Al2GaInSb4 in No. 115 was studied in PBE, where its Voigt–Reuss–Hill shear modulus equals 26.17 GPa, its modulus of elasticity (Hill average) equals 65.76 GPa, its elastic stiffness c11 equals 84.83 GPa, its elastic stiffness c12 equals 17.64 GPa and its elastic stiffness c13 equals 32.64 GPa.
Within rigid-ion Morse (force field), GeO8Si3 in No. 12 (+0.5% isotropic strain within the (100) plane) is found to have an atomic volume of 8.7 Å³/atom.
As2B3InN6 in No. 156 was studied in LDA (remark: doubtful: it includes the strain energy of another functional's geometry), where its E_f equals -0.01 eV atom⁻¹.
InN6Sc5 in No. 12 was studied in RPBE, where its electron effective mass m* equals 0.41 m0.
CGe7 in No. 12 (+1.5% isotropic strain within the (001) plane) was studied in PBEsol, where its unit cell dimension a equals 12.73 angstrom, its cell parameter along the b axis equals 7.756 angstrom, its lattice parameter c equals 9.079 angstrom, its ρ_calc equals 5.332 g cm⁻³, its ⟨dNN⟩ equals 2.191 angstrom and its d_min(C–first shell) equals 2.044 angstrom.
Cs2SnGeBr6 in P4/m was studied in PBE (remark: doubtful: it includes the strain energy of another functional's geometry), where its E_f equals -1.26 eV atom⁻¹.
alpha-NaVO3 in C2/c (+2% biaxial strain in the (001) plane) was studied in PET-MAD-S 1.6 (machine-learned potential), where its atomic volume equals 14.3 Å³/atom. Experimentally, unstrained NaVO3 (Cc) has a volume of 13.74 Å³/atom (diffraction).
Within PBE+D3(BJ), Mo2NbSe8W in No. 44 is found to have a maximum first-shell Se–neighbour separation r_max of 2.583 angstrom.
AlMn8Zr3 in No. 8 was studied in PBE, where its max. atomic spin moment ms equals 1.660 μ_B.
N8PbSi5 in No. 166 was studied in r²SCAN, where its lowest zone-center optical phonon frequency (negative if imaginary) equals 127.5 cm⁻¹, its average ε∞ equals 5.756 and its direction-averaged n(0) equals 2.399.
Within PBE+D3(BJ), Mo2Te8TiV in No. 6 (-2.4% isotropic strain within the (001) plane) is found to have a calculated band gap Eg of 0.00 eV.
Within PBE+D3(BJ), Mo2SSe3 in No. 156 is found to have an E_f of -0.76 eV atom⁻¹.
CMoNTi in No. 160 was studied in PBE, where its D(E) averaged from about 0.2 eV below to about 0.2 eV above EF equals 0.399 states/eV per atom and its mean carrier speed at the Fermi energy equals 5.133 10⁵ m/s.
O2Sn in No. 186 (+1.5% isotropic strain within the (0001) plane) was studied in PBE+D3(BJ), where its energy difference ΔE with respect to the unstrained lattice equals 5.965 meV/atom and its half-trace of the in-plane stress tensor (compression negative) equals 4.839 GPa.
Within LDA, Bi2Te3 in No. 166 (-0.8% isotropic strain within the (0001) plane) is found to have a calculated Eg (direct) of 0.203 eV. As measured, unstrained Bi2Te3 (R-3m) has a smallest direct gap of 0.18 eV.
Within r²SCAN, Fe4HfY in No. 216 is found to have a calculated band gap Eg of 0.00 eV.
AlBNP in P-6m2 (at 1 GPa) was studied in PBEsol+D3(BJ), where its calculated Eg (direct) equals 0.672 eV.
Within PBE+U, Ba2MnO6Tl2 in No. 139 is found to have a unit cell dimension a of 3.983 angstrom and a lattice parameter c of 22.95 angstrom.
Within MACE-MPA-0+D3(BJ) (machine-learned potential), 3R-S2W (under 4.5 GPa) is found to have an atomic volume of 16.5 Å³/atom. Experiment gives S2W (R3m) at ambient pressure a volume of 17.74 Å³/atom (diffraction).
F3La in No. 62 (ε_[100] = -1%, uniaxial) was studied in PET-OMat-S (machine-learned potential) (remark: without LO-TO splitting), where its highest optical phonon frequency at Γ equals 436 cm⁻¹.
15R-CSi in No. 160 was studied in optB88-vdW, where its electron effective mass m* equals 0.36 m0. When it is measured, the electron mass is 1 m_e (15R).
FePt in P-6m2 was studied in PBEsol, where its ρ_calc equals 15.45 g cm⁻³, its ⟨dNN⟩ equals 2.655 angstrom, its unit cell dimension a equals 2.689 angstrom, its lattice parameter c equals 4.306 angstrom and its mean distance between the iron site and the 12 closest atoms equals 2.672 angstrom. When FePt (tetraferroplatinum, P4/mmm) is measured, the density is 15.07 g/cm³.
As2Cl2NbV in No. 10 (+1% isotropic strain within the (010) plane) was studied in PBEsol, where its max. atomic spin moment ms equals 1.419 μ_B, its energy difference ΔE with respect to the unstrained lattice equals 1.229 meV/atom and its half-trace of the in-plane stress tensor (compression negative) equals 1.045 GPa.
Within PBEsol, Ag2AlCu2 in No. 107 (-1.6% isotropic strain within the (001) plane) is found to have a unit cell dimension a of 2.933 angstrom, a lattice parameter c of 16.36 angstrom, a ρ_calc of 8.723 g cm⁻³, a ⟨dNN⟩ of 2.567 angstrom, a d_min(Ag–first shell) of 2.655 angstrom and a maximum first-shell Ag–neighbour separation r_max of 3.191 angstrom.